Simulation summary

Task: estimate the PBE+D3(BJ) result for TiMo$_2$PtS$_8$ [P3m1, trigonal] ((0001) in-plane biaxial strain of +2%).
Answer: a-axis length 3.292 Å, lattice parameter c 23.29 Å, density ρ 5.251 g/cm^3, average nearest-neighbor distance ⟨d$_{NN}$⟩ 2.420 Å, minimum first-shell distance around Pt 2.353 Å and distance from platinum to the furthest atom in its first coordination sphere 2.483 Å

Q: What does PBE give for K$_2$NbBiO$_6$ [Fm$\bar{3}$m, cubic]?
A: The formation energy is -1.8 eV/atom.

Q: What does LDA (VWN) give for CuNi [P$\bar{6}$m2, hexagonal] (at p = 2.5 GPa)?
A: The mean carrier speed at the Fermi energy is 3.337 10⁵ m/s.

Q: What does r2SCAN give for RhCo [R$\bar{3}$m, rhombohedral]?
A: The total magnetic moment per atom is 0.0 μB/atom.

Q: What does PBEsol give for PbSc$_2$ZrO$_6$ [P2$_1$/c, monoclinic]?
A: The mean distance between the lead site and the 4 closest atoms is 2.382 Å.

Q: What does TPSS give for Al$_2$AsSb [P4/mmm, tetragonal] (at p = 4 GPa) (remark: doubtful)?
A: The mean carrier speed at the Fermi energy is 6.215 10⁵ m/s.

Task: estimate the PBEsol result for AlInN$_2$ [R3m, rhombohedral] ((0001) in-plane biaxial strain of +1%).
Answer: ε$_{zz}$ (z normal to the (0001) plane) -0.510 %

Task: estimate the PBEsol result for Mn$_2$FeCo [Immm, orthorhombic] ((001) in-plane biaxial strain of +1.6%).
Answer: distance from iron to the furthest atom in its first coordination sphere 2.437 Å and ε$_{zz}$ (z normal to the (001) plane) -1.094 %

Task: estimate the PBEsol result for TiSiO$_4$ [Cmmm, orthorhombic] (same cell size and shape as SnSiO$_4$).
Answer: VRH shear modulus G 123.7 GPa, polycrystalline Young's modulus (Hill) 301.4 GPa, ν$_H$ 0.218, longitudinal wave speed c$_L$ in a polycrystal 9.391 km s⁻¹ and polycrystalline shear wave velocity 5.639 km s⁻¹

Q: What does MACE-MPA-0 (machine-learned potential) give for Hg$_2$SeTe [P$\bar{4}$m2, tetragonal] (-1.5% uniaxial deformation along [001])?
A: The atomic volume is 34 Å^3/atom.

Task: estimate the PBE+D3(BJ) result for AlB3N4 [Imm2] (at 1 GPa) (remark: doubtful).
Answer: harmonic average of the effective mass of holes over crystal directions 1.134 m_0

Q: What does PBE give for Sr$_2$CaHf$_2$O$_7$ [I4mm, tetragonal] (at p = 3 GPa)?
A: The a-axis length is 4.094 Å, the lattice parameter c is 20.53 Å, the density ρ is 6.604 g/cm^3, the average nearest-neighbor distance ⟨d$_{NN}$⟩ is 2.158 Å, the minimum first-shell distance around Sr is 2.310 Å and the distance from strontium to the furthest atom in its first coordination sphere is 2.902 Å.

Task: estimate the PBE+D3(BJ) result for AlBN$_2$ [Amm2, orthorhombic].
Answer: formation energy -0.8 eV/atom

Task: estimate the PBE result for ScAlN$_2$ [P4/mmm, tetragonal] (remark: doubtful).
Answer: static ε$_r$ 96

Q: What does HSE06@PBE give for NaCl?
A: The calculated minimum direct energy gap is 6.512 eV.
In the lab, it shows an optical gap of 7.9 eV (lowest absorption peak).

Task: estimate the PW91 result for Ag2NiSn [Pm] (remark: without LO-TO splitting).
Answer: highest phonon wavenumber at q = 0 (without LO–TO splitting) 196 cm^-1

Task: estimate the LDA result for Mg$_2$HfZrO$_6$ [P4/mmm, tetragonal].
Answer: m$_e$* 0.24 m_0

Task: estimate the PBEsol result for spinel GeNi$_2$O$_4$.
Answer: density ρ 6.078 g/cm^3, average nearest-neighbor distance ⟨d$_{NN}$⟩ 1.875 Å and a-axis length 8.219 Å
In the lab, GeNi2O4 (Fd-3m) shows a = 8.221 Å (spinel).

Task: estimate the PBE result for PbSi3C3Sn [P3m1].
Answer: density ρ 5.631 g/cm^3, average nearest-neighbor distance ⟨d$_{NN}$⟩ 2.041 Å, a-axis length 3.242 Å, lattice parameter c 14.45 Å and mean distance between the lead site and the 4 closest atoms 3.139 Å

Q: What does revTPSS give for V$_4$GeSi$_7$ [C2, monoclinic] (remark: doubtful: it includes the strain energy of another functional's geometry)?
A: The formation energy is -0.6 eV/atom.

Task: estimate the PET-OMat-S (machine-learned potential) result for Si$_7$Ge$_4$Sn$_3$ [Cm, monoclinic] ((010) in-plane biaxial strain of +1.2%).
Answer: strain-induced change in total energy 2.896 meV/atom and avg. in-plane stress (+ = tension) 1.584 GPa

Q: What does PBE+U give for TiGeO$_4$ [P$\bar{4}$2$_1$m, tetragonal] (same cell size and shape as HfGeO$_4$)?
A: The harmonic average of the effective mass of holes over crystal directions is 1.719 m_0.

Task: estimate the PET-MAD-S 1.6 (machine-learned potential) result for Sn$_2$HgSeTe$_2$ [P$\bar{3}$m1, trigonal] ((0001) in-plane biaxial strain of -1.5%).
Answer: strain-induced change in total energy 2.723 meV/atom and avg. in-plane stress (+ = tension) -1.006 GPa

Q: What does LDA give for TiNbI8 [C2]?
A: The total magnetic moment per atom is 0.1 μB/atom.